1. CoAuCu2Sn4 (space group P3m1): CHGNet 0.3.0 (machine-learned potential) atomic volume 19.7 A^3/atom
2. Pb3Sn5 (space group C222): DFT-PBEsol heat of formation 0.03 eV atom⁻¹
3. 4H-Ge, +4.5% isotropic strain within the (0001) plane: Tersoff (force field) ΔE vs. the undeformed cell 47.75 meV atom⁻¹, average in-plane normal stress (+ tensile, − compressive) 6.922 GPa
4. ordered SnSe0.5Te0.5, two-dimensional (2D) nanosheet, in-plane strain: +2%, biaxial: DFT-PBE ΔE vs. the undeformed cell 8.217 meV atom⁻¹, average in-plane stress (tensile positive) 1.206 N/m
5. ordered AlTa0.5Nb0.5N2O (space group P1), -1% isotropic strain within the (001) plane: DFT-PBE atomic volume 16.4 A^3/atom
6. ordered K0.5Li0.5TaO3 (space group R3): DFT-PBEsol heat of formation -2.72 eV atom⁻¹
7. ScPO4 (space group I-4): DFT-PBEsol atomic volume 21.7 A^3/atom; vs experiment: ScPO4 (I41/amd): volume = 10.50 Å³/atom (diffraction)
8. layered perovskite Sr2MoO4, +1.6% isotropic strain within the (100) plane: DFT-PBE DOS near E_F (about ±0.2 eV) 0.351 states/eV per atom
9. ordered W0.5Mo0.5O2 (space group P-6m2): PBE+D3(BJ) density ρ 8.272 g/cm^3, average nearest-neighbor distance ⟨d_NN⟩ 2.043 Å, unit-cell parameter a 2.823 Å, c lattice constant 9.999 Å, ⟨d_NN⟩ (O site, 3-fold coordination) 2.043 Å
10. MoO2Br2, two-dimensional (2D) nanosheet, in-plane strain: +1%, biaxial: MACE-MPA-0 (machine-learned potential) ΔE vs. the undeformed cell 2.014 meV atom⁻¹, average in-plane stress (tensile positive) 1.004 N/m
11. SrPbTi2O6 (space group P4/mmm), using the SrPbSn2O6 cell parameters: DFT-r2SCAN (remark: doubtful) m_h* (harmonic average over directions) 1.569 m_e
12. Ag2HgGe (space group F-43m): PET-MAD-S 1.6 (machine-learned potential) heat of formation 0.27 eV atom⁻¹
13. SnSiGeO6 (space group P2): MACE-MPA-0 (machine-learned potential) heat of formation -2.04 eV atom⁻¹
14. CaBe2As2 (space group P-3m1), -2% uniaxial strain along [0001]: DFT-PBEsol (remark: without LO-TO splitting) maximum zone-center phonon frequency (no LO-TO splitting) 481 cm⁻¹
15. CoAg2 (space group P-3m1): EAM (force field) (remark: not the ground state) atomic volume 15.2 A^3/atom
16. LaOBiTe2 (space group P4/nmm): r²SCAN+rVV10 elastic stiffness coefficient c13 31.97 GPa, elastic stiffness coefficient c33 64.80 GPa, elastic stiffness coefficient c44 5.71 GPa, VRH Poisson's ratio 0.344
17. KScTi2O6 (space group P4/mmm): HSE03 calculated E_gap 3.02 eV
18. HfNb5N6 (space group C2/m), -2.4% uniaxial deformation along [100]: DFT-r2SCAN unit-cell parameter a 15.73 Å, cell length b 3.135 Å, c lattice constant 5.614 Å, density ρ 9.289 g/cm^3, average nearest-neighbor distance ⟨d_NN⟩ 2.175 Å, shortest N–X distance (X in the first shell) 2.149 Å
19. InGa2N2As (space group P3m1), at p = 6 GPa: DFT-r2SCAN atomic volume 15.0 A^3/atom
20. ordered AlAs0.5Sb0.5 (space group P3m1), -2% isotropic strain within the (0001) plane: PET-OMat-S (machine-learned potential) (remark: without LO-TO splitting) maximum zone-center phonon frequency (no LO-TO splitting) 361 cm⁻¹
21. BaLaMn2O6 (space group P4/mmm): PBE+U atomic volume 12.4 A^3/atom
22. CuGa2O4 (space group Fd-3m), using the MnGa2O4 cell parameters: revPBE maximum site-projected spin moment 0.562 μ_B
23. Sc4MnRu6Ge6 (space group Im-3m): DFT-PBE atomic volume 16.0 A^3/atom
24. β-SnTe, -2% isotropic strain within the (110) plane: PET-MAD-S 1.6 (machine-learned potential) atomic volume 31.8 A^3/atom; vs experiment: unstrained SnTe (Fm-3m): volume = 31.55 Å³/atom (diffraction)
25. Li3Mg5 (space group P3m1), on the lattice of Li3Ag5: DFT-PBEsol DOS near E_F (about ±0.2 eV) 0.353 states/eV per atom
26. rutile SnO2 (space group P4_2/mnm), +1.5% uniaxial deformation along [001]: PBE0@PBE calculated E_gap 3.37 eV; vs experiment: SnO2 (P42/mnm): band gap = 3.6 eV (n-type)
27. IrVO3 (space group R3c): SCAN (remark: not the ground state) maximum site-projected spin moment 1.829 μ_B
28. EuGe2-type BaSi2: DFT-r2SCAN atomic volume 25.6 A^3/atom; vs experiment: volume = 25.20 Å³/atom (diffraction)
29. BAl2N3 (space group P3m1): DFT-PBEsol G_VRH 111.7 GPa, modulus of elasticity (Hill average) 288.7 GPa, elastic stiffness coefficient c11 368.9 GPa, elastic stiffness coefficient c12 193.2 GPa, elastic stiffness coefficient c13 95.71 GPa
30. Co3Fe (space group Pm-3m): DFT-r2SCAN DOS near E_F (about ±0.2 eV) 0.586 states/eV per atom, average band velocity magnitude at E_F 4.740 10⁵ m/s, spin polarisation near the Fermi level -57.84 %, maximum site-projected spin moment 2.873 μ_B
31. La2Zr2O7 (space group Fd-3m), -1.6% uniaxial strain along [001]: DFT-PBEsol calculated lowest direct bandgap 3.759 eV
32. LaCuNCl (space group R3m): DFT-PBE heat of formation -1.12 eV atom⁻¹